Simulation summary

- orthorhombic HfSnS₃ (hafnium tin sulfide) (Pnma): G₀W₀@r2SCAN, with spin-orbit coupling where it matters, at 300 K G0W0 electron density-of-states effective mass 1.41 m_0
- orthorhombic intermetallic Sc₂Zr₂Co₂In₅ (Pbam): DFT (r2SCAN) maximum local magnetic moment 1.23 μ_B, μ_0M_s 0.00 T, spin polarization ratio at the Fermi energy (absolute value) 0.00 %, min(E_non-FM) − EFM -58 meV per magnetic atom
- tetragonal Zn₂TeS (I-42d), temperature: 600, bands: hse06, carriers: holes, doping: 19: phonons at Γ and the response to a field (r2SCAN) total (electronic + ionic) dielectric constant passed to AMSET 10.0, effective polar phonon energy 33 meV
- orthorhombic dipotassium ferrate (Pnma): r2SCAN+U cell volume per atom 16.2 A^3/atom
- cubic intermetallic Ho₄RhIn (F-43m): DFT (r2SCAN) enthalpy of formation -0.65 eV atom⁻¹
- orthorhombic Zn₄MnSe₄S(010) surface (Imm2): DFT (r2SCAN) γ_surf 0.41 J/m²
- Ca5Al2Sb6 (Pbam): r2SCAN with the gap of HSE06, with independent particles largest principal value of the long-wavelength refractive index n∞ 3.60, E0 (Wemple-DiDomenico model) 2.7 eV
- rhombohedral K2Sn2O3 (R-3m): DFT (r2SCAN) cell volume per atom 21.3 A^3/atom [expt.: volume 21.28 Å³/atom (diffraction)]
- polar orthorhombic hafnium(IV) oxide (Pca2₁), gap: G0W0, wavelength: 532, thickness: 500: G₀W₀@r2SCAN calculated G0W0 band gap to which the spectrum is shifted 6.52 eV [expt.: HfO2 (monoclinic, P21/c): band gap 5.7 eV]
- orthorhombic CuInSeS (I2₁2₁2₁), gap: HSE06, wavelength: 1310, thickness: 500: r2SCAN with independent particles and HSE06's gap, where absorption reaches 1 per μm absorption onset (α = 1 μm⁻¹) 1.10 eV
- tetragonal In₁₁S₁₆ (indium sulfide) (P-4m2): DFT (r2SCAN) enthalpy of formation -0.74 eV atom⁻¹
- monoclinic InAlSeS₂ (Cc), wavelength: 193, thickness: 2000, diameter: 80, bias: 5, gap: HSE06, bands: semilocal, electron mobility: 200: HSE06, with r2SCAN's spin-orbit correction (remark: with an input set by hand) calculated photodiode band gap 2.72 eV